Computed values

formula & symmetry & system & measured & method & remark & result \\
\hline
Sr2HfTiO6 & I4/m & - & - & MACE-MPA-0 (machine-learned potential) & - & volume 13.1 Å^3/atom \\
CuC2N2S2 & P-1 & sheet, 1 layer & - & PBE+D3(BJ) & not the ground state & mean nearest-neighbor separation 1.407 angstrom; thickness between the outermost atoms 3.465 angstrom; a-axis length 3.840 angstrom; cell length b 5.472 angstrom \\
TiMoN2(11-20) surface & P-6m2 & 4.3 Å thick film & - & DFT-PBE & doubtful: it includes the strain energy of another functional's geometry & γ_surf 2.72 J/m2 \\
HfPt3S3Te3Se2 & - & isolated sheet & - & DFT-PBE & doubtful & WF 4.62 eV \\
NaCdO2 & R-3m & Mn substituting for Cd, 25% Mn & - & DFT-PBE & doubtful & DOS near EF (about ±0.4 eV) 0.444 states/eV per atom; spin polarization near the Fermi level 52.28 % \\
MoSe2 (molybdenum diselenide) & - & isolated sheet & - & DFT-PBE & - & IP 5.31 eV \\
MoSi4C5 & R3m & - & - & DFT-r2SCAN & doubtful: it includes the strain energy of another functional's geometry & E_form -0.12 eV atom⁻¹ \\
Bi2Sb6SeS11 & Pm & - & - & rev-vdW-DF2 & - & volume 25.0 Å^3/atom \\
alpha-cristobalite SiO2 & P41212 & (001) surface, 8.8 Å film & SiO2 (amorphous): ionisation energy = 9.4 eV & HSE06@PBE & - & IP 9.46 eV \\
MnRhP4 & P2/m & neutral H interstitial, 24-atom cell, from the pure elements & - & PET-OMat-S (machine-learned potential) & - & formation enthalpy 0.74 eV \\
zinc-blende indium arsenide(110) surface & F-43m & 17.2 Å thick film & surface energy = 0.43 J/m² (single crystal, (110) face, indentation) & DFT-PBEsol & - & γ_surf 0.54 J/m2 \\
D022 titanium trialuminide(100) surface & I4/mmm & 3.8 Å thick film & - & DFT-PBE & - & DOS near EF (about ±0.2 eV) 1.061 states/eV per atom \\
CdZn2SeTe2(11-20) surface & P3m1 & 6.4 Å thick film & - & DFT-PBEsol & - & E_vac − E_CBM 3.72 eV \\
Mo2S2SeTe & P3m1 & P_Te defect, on 1 of 4 sublattice sites & - & DFT-PBE & doubtful & M_tot per cell 0.000 Bohr magnetons; maximum atom-resolved spin moment 0.000 Bohr magnetons \\
GeSi5(100) surface & I-4m2 & H-passivated thin film, t = 5.8 Å & - & HSE06@PBE & - & calculated band-gap energy 2.19 eV \\
ZrSn3Se7S & Cm & - & - & DFT-r2SCAN & doubtful: it includes the strain energy of another functional's geometry & enthalpy of mixing ΔH_mix from the P-3m1 end members ZrSn3Se8 and ZrSn3S8 -2.277 meV/atom \\
Al2BAs3 & P3m1 & - & - & DFT-PBEsol & - & a-axis length 3.804 angstrom; c-axis lattice parameter 9.496 angstrom \\
CuSe2 (copper diselenide) & Pnnm & (100) surface, 9.9 Å thick film & - & DFT-PBEsol & - & mean nearest-neighbor separation 2.382 angstrom; geometric slab thickness excluding atomic radii 9.305 angstrom; minimum nearest-neighbour distance 2.353 angstrom \\
GeBiSbTe4 & R3m & - & - & DFT (LDA) & - & hole eff. mass (directional harmonic avg.) 0.066 m0 \\
ordered GaP0.8As0.2(100) surface & Imm2 & 3.9 Å thick film & - & DFT-PBE & - & mean nearest-neighbor separation 2.323 angstrom; geometric slab thickness excluding atomic radii 2.819 angstrom; minimum nearest-neighbour distance 2.306 angstrom \\
Pb (lead) & Fm-3m & (001) surface, 9.8 Å thick film & - & WC & - & DOS near EF (about ±0.2 eV) 0.440 states/eV per atom \\
Sb2SeTe2 & R-3m & isolated sheet, 2-layer slab & bulk Sb2SeTe2 (alloy, R-3m): band gap = 0.42 eV (98 K, FTIR) & HSEsol & - & calculated band-gap energy 0.62 eV \\
Bi2S3 (bismuth sulfide) & C2/m & - & Bi2S3 (phase not stated): band gap = 1.3 eV (direct, approximate) & PBE0@PBE & - & calculated band-gap energy 1.67 eV \\
Ge2WCrTe6 & R3 & isolated sheet, 2-layer slab & - & PBE+D3(BJ) & - & calculated band-gap energy 0.00 eV \\